DFT results

GGA-PBE predicts that TiMoSi2 (Pmm2) has a density of states within about 0.2 eV of the Fermi level of 0.471 states/eV per atom and a mean Fermi velocity of 5.105 10⁵ m/s. GGA-PBEsol predicts that Co4HfTaGe4 (Cmmm) has a density of 10.72 g/cm³, a mean distance to the nearest neighbour of 2.387 Å, a lattice constant a of 5.247 Å, a lattice constant b of 9.965 Å, a lattice constant c of 5.248 Å and a mean distance from the Ta site to its 16 nearest neighbours of 2.991 Å. r²SCAN gives a two-dimensional structure of HfNBr an ionization potential of 6.46 eV. CHGNet 0.3.0 (machine-learned potential) gives Ba2ZrTiO6 (Fm-3m) (uniaxially strained by -0.5% along [111]) an energy relative to the unstrained cell of 0.203 meV/atom and a uniaxial stress, positive in tension of -0.927 GPa. DFT-LDA predicts that TiV (R-3m) (remark: doubtful: it includes the strain energy of another functional's geometry) has an energy relative to the P-6m2 structure of -1.10 meV/atom. WC predicts that KYHf2O6 (P4/mmm) (remark: doubtful) has a hole mass (harmonic mean over directions) of 1.242 m_e. MACE-MPA-0 (machine-learned potential) gives InGa2AlO6 (R3) a volume of 10.4 Å³ per atom. GGA-PBEsol gives YZrNO2 (Pmma) a theoretical smallest direct gap of 1.068 eV. GGA-PBE gives MgZn2O3 (P3m1) an elastic constant C33 of 214.1 GPa, an elastic constant C44 of 36.58 GPa, a Poisson's ratio (Hill average) of 0.345, a longitudinal speed of sound in a polycrystal of 6.285 km/s, a transverse speed of sound in a polycrystal of 3.059 km/s and an elastic Debye temperature of 443.6 K. PET-OMAD-S (machine-learned potential) predicts that InGa2AsBi2 (Cm) has a lowest optical phonon at the zone centre (negative if imaginary) of 29.80 cm⁻¹. r²SCAN gives PbMg2SeTe2 (Imm2) (uniaxially strained by +2% along [010], zero transverse strain) a mean electron mass of 0.59 electron masses. r²SCAN gives HfReSi (P-62m) a density of states within about 0.2 eV of the Fermi level of 0.244 states/eV per atom. PET-OMat-S (machine-learned potential) gives PdCoB2 (Pmn21) a shear modulus (Hill average) of 81.45 GPa and a Young's modulus (Hill average) of 219.3 GPa. HSE06@PBE predicts that BiNbO4 (P-4m2) has a theoretical smallest direct gap of 2.400 eV. In experiments on BiNbO4 (P-1), the optical gap is 3.36 eV (at an unstated temperature, by diffuse reflectance, on a polycrystal). GGA-PBEsol predicts that NbTi2MoN4 (P4/mmm) has a density of 7.242 g/cm³, a mean distance to the nearest neighbour of 2.113 Å, a lattice constant a of 3.026 Å, a lattice constant c of 8.531 Å and a mean distance from the Nb site to its 6 nearest neighbours of 2.139 Å. GGA-PBE predicts that GeZrO4 (P21/c) has a hole mass (harmonic mean over directions) of 1.941 m_e and an energy relative to the P-4m2 structure of -151.3 meV/atom.